* PoSbI [C2/m, #12]: optB88-vdW theoretical width of the largest electronic gap close to E_F 0.442 eV, theoretical occupied-unoccupied gap 0.442 eV
* enargite Cu3AsS4: evGW0@r²SCAN theoretical width of the largest electronic gap close to E_F 0.700 eV, theoretical occupied-unoccupied gap 0.285 eV [lab value: band gap = 1.24 eV]
* Ga5Al2N7 [Imm2, #44]: HSE06 theoretical width of the largest electronic gap close to E_F 3.463 eV, theoretical occupied-unoccupied gap 3.463 eV
* FeVO4 [Pnc2, #30]: HSE06 (remark: not the ground state) theoretical width of the largest electronic gap close to E_F 2.336 eV, theoretical occupied-unoccupied gap 2.336 eV, highest spin magnetic moment among all atomic sites 4.154 Bohr magnetons [lab value: FeVO4 (P-1): ordered moment = 4.51 μB (for Fe, the largest of three sites, along the ellipse's major axis, at 2 K, by neutron diffraction); FeVO4 (phase I, P-1): band gap = 2.1 eV]